At the SevenNet-l3i5 (machine-learned potential) level, Al2CoMn [P4/mmm] shows a volume of 12 Å³ per atom.
At the WC level, CdFe2Si [P4/mmm] shows a volume of 13 Å³ per atom.
At the DFT (r2SCAN) level, CoBa2SeO6 [Fm-3m] shows a volume of 13 Å³ per atom.
According to DFT (r2SCAN), Cu3SbTe4 [C2/m] has a volume of 24 Å³ per atom.
According to DFT (PBEsol), AuNb [P4/mmm] (biaxially strained by +1% in the (001) plane) has a volume of 17 Å³ per atom.
At the DFT (PBEsol) level, In2BiO5 [C2/c] shows a volume of 14 Å³ per atom.
At the DFT (PBEsol) level, Ni3Fe8Mn [Pmmm] (2.5 GPa) shows a volume of 11 Å³ per atom.
At the DFT (r2SCAN) level, Ta2LaCsO6 [Fm-3m] shows a volume of 14 Å³ per atom.
According to DFT (PBEsol), Hg2TeS [P1] has a volume of 27 Å³ per atom.
At the DFT (LDA) level, α-PbO2-type GeO2 [Pbcn] shows a volume of 9 Å³ per atom. Experiment gives GeO2 (P42/mnm) a volume of 9.20 Å³/atom (diffraction).
According to mBEEF, CSi5 [C222] has a volume of 16 Å³ per atom.
According to hybrid DFT (HSE06), Hg2CdMgSe4 [I-42m] (biaxially strained by +1% in the (110) plane) has a volume of 29 Å³ per atom.
According to hybrid DFT (HSE06), Zr8Mo [I4/mmm] has a volume of 22 Å³ per atom.
At the MACE-MPA-0+D3(BJ) (machine-learned potential) level, Sn4GeS4Se6 [P3m1] (+1.2% axial strain in the [0001] direction) shows a volume of 24 Å³ per atom.
At the OFR2 level, ZnHg2Mg2Te5 [I-4m2] shows a volume of 33 Å³ per atom.
At the DFT (PBEsol) level, HgCd2MgSTe3 [Pm] shows a volume of 32 Å³ per atom.